## Mg₃O₄Zn (space group C2/m, monoclinic)
PBE0 results
calculated largest gap near EF: 5.532 eV
calculated energy separation between the highest filled and lowest empty states: 5.532 eV

## Al₂As₃Ga₂Sb (space group Amm2, orthorhombic), neutral arsenic vacancy (V_As) (site 2 of 2), 48-atom host supercell
vdW-DF-C09 results
calculated largest gap near EF: 0.451 eV
calculated energy separation between the highest filled and lowest empty states: 0.000 eV

## β-GaSe
r²SCAN+D3(BJ) results
calculated largest gap near EF: 1.480 eV
calculated energy separation between the highest filled and lowest empty states: 1.480 eV
experiment: band gap = 2.0 eV

## C₂HfSi (space group P3m1, trigonal), neutral hafnium vacancy (V_Hf) (site 3 of 3), 36-atom host supercell
DFT-PBE results
calculated largest gap near EF: 0.534 eV
calculated energy separation between the highest filled and lowest empty states: 0.000 eV

## AsO₄P, fluorine substitutional on oxygen (F_O) (site 1 of 3) in a sheet, 1/16 substitution
HSE06@PBE results
calculated largest gap near EF: 2.733 eV
calculated energy separation between the highest filled and lowest empty states: 2.567 eV
total spin magnetic moment of the cell: 1 Bohr magnetons
highest spin moment of any atom: 0.353 Bohr magnetons

## ISSb (space group Pnma, orthorhombic)
HSE06@PBE results
calculated largest gap near EF: 2.283 eV
calculated energy separation between the highest filled and lowest empty states: 2.283 eV
experiment: band gap = 1.9 eV (powder, room-temperature diffuse reflectance)

## Ga2AlP3 (space group P3m1), neutral Al vacancy (site 2 of 2), 48-atom cell
DFT-PBEsol results
remark: doubtful: the moment doesn't fit the electron count, so bands are partly filled on this k-mesh
calculated largest gap near EF: 1.077 eV
calculated energy separation between the highest filled and lowest empty states: 0.000 eV

## GeSiO4 (space group Cc), neutral Si-on-Ge antisite (site 1 of 2), 24-atom cell
optB86b-vdW results
calculated largest gap near EF: 4.154 eV
calculated energy separation between the highest filled and lowest empty states: 4.154 eV

## NaNO3 (space group R32), P substituting for N, 1 in 9
DFT-PBE results
calculated largest gap near EF: 2.873 eV
calculated energy separation between the highest filled and lowest empty states: 2.873 eV

## Mo₃Se₆Te₂W (space group P3m1, trigonal), neutral tungsten antisite on the molybdenum site (W_Mo) (site 1 of 3), 36-atom host supercell
DFT-PBE results
calculated largest gap near EF: 0.417 eV
calculated energy separation between the highest filled and lowest empty states: 0.417 eV

## MgZn4O5 (space group R3m), neutral O vacancy (site 1 of 5), 30-atom cell
HSE06@PBE results
calculated largest gap near EF: 1.597 eV
calculated energy separation between the highest filled and lowest empty states: 1.597 eV
experiment: Mg0.2Zn0.8O (wurtzite, P63mc): band gap = 3.58 eV (film, 300 K, UV-Vis transmittance and reflectance)

## Sc2GaAl3N6 (space group Cm), neutral Sc vacancy (site 1 of 2), 36-atom cell
DFT-PBE results
remark: doubtful: the moment doesn't fit the electron count, so bands are partly filled on this k-mesh
calculated largest gap near EF: 2.074 eV
calculated energy separation between the highest filled and lowest empty states: 0.000 eV